* FePtPdNi in Pmmm, orthorhombic: PBE density of electronic states g(E) within roughly 0.2 eV on either side of the Fermi level 0.870 states/eV per atom, mean magnitude of the group velocity on the Fermi surface 2.972 10⁵ m/s, spin polarization P close to the Fermi level -58.76 %, highest spin magnetic moment among all atomic sites 3.185 Bohr magnetons
* PdAu₇ in Cmmm, orthorhombic: PET-OMAD-S (machine-learned potential) (remark: without LO-TO splitting) top zone-centre optical mode 170 cm-1
* CdCu3O4 in Cm: PBEsol volume per atom 12.0 Å^3/atom
* CoNiO₃ in R3̄, rhombohedral: PBEsol magnetic moment per atom 0.20 Bohr magnetons per atom
* CsRbZrBr3I3 in C2: PBEsol heat of formation -1.62 eV atom⁻¹
* Ge2ZrSiO6 in Amm2: PBE volume per atom 13.2 Å^3/atom
* Al₂NP in P3m1, trigonal: r²SCAN elastic stiffness constant C44 58.10 GPa
* Ge₃Si₅ in Cm, monoclinic: GFN1-xTB (tight binding) (remark: doubtful) CBM effective mass 0.29 m₀
* NiAs-type titanium arsenide, +0.8% (0001) biaxial strain: PBE density of electronic states g(E) within roughly 0.2 eV on either side of the Fermi level 0.829 states/eV per atom, mean magnitude of the group velocity on the Fermi surface 2.850 10⁵ m/s, elastic strain energy 1.048 meV atom⁻¹, avg. in-plane stress (+ = tension) 1.089 GPa
* SiCO4 in P2, -2.4% biaxial strain in the (010) plane: HSE06@PBE theoretical E_gap 8.82 eV
* AlB₅N₆ in P6̄m2, hexagonal: HSE06@PBE theoretical lowest direct band-gap energy E_dir 4.122 eV
* PtSTe in Cm, monoclinic, +3% [010] uniaxial strain: r²SCAN density of electronic states g(E) within roughly 0.4 eV on either side of the Fermi level 0.263 states/eV per atom
* InGaAlAs₃ in P3m1, trigonal, -0.75% [112̄0] uniaxial strain: PBE theoretical E_gap 0.00 eV
* copper gallium diselenide in Cm, monoclinic: PBE energy relative to the ordered I4̄2d structure 63.36 meV atom⁻¹
* BiGaTe₃, atomically thin sheet: LDA (remark: doubtful) E_vac − E_CBM 4.26 eV
* hafnium titanate in P4̄m2, tetragonal: PBEsol heat of formation -3.21 eV atom⁻¹; vs experiment: HfTiO4 (orthorhombic alpha-PbO2 type, disordered, Pbcn): formation enthalpy = -2034 kJ/mol, or -3.513 eV/atom (powder, 298 K, oxide-melt solution calorimetry with tabulated oxide enthalpies)